Computed values

AlN3Sc2 [P-3m1], (10-10)-oriented surface, 8.1 Å thin film / GGA-PBEsol / calculated smallest direct gap 0.819 eV
ordered Ge0.5Si0.5O2 [Cmmm], (100)-oriented surface, 12.1 Å thin film / HSE06 hybrid DFT / calculated smallest direct gap 4.717 eV
Al5PAs4 [Imm2] / HSE06+D3(BJ) / calculated smallest direct gap 2.107 eV
AlH3 [Pnnm], (010)-oriented surface, 11.1 Å thin film / HSE06@PBE / calculated smallest direct gap 4.009 eV; vs lab value: bulk AlH3 (R-3c): optical gap = 3.72 eV (powder, UV-vis diffuse reflectance absorption edge)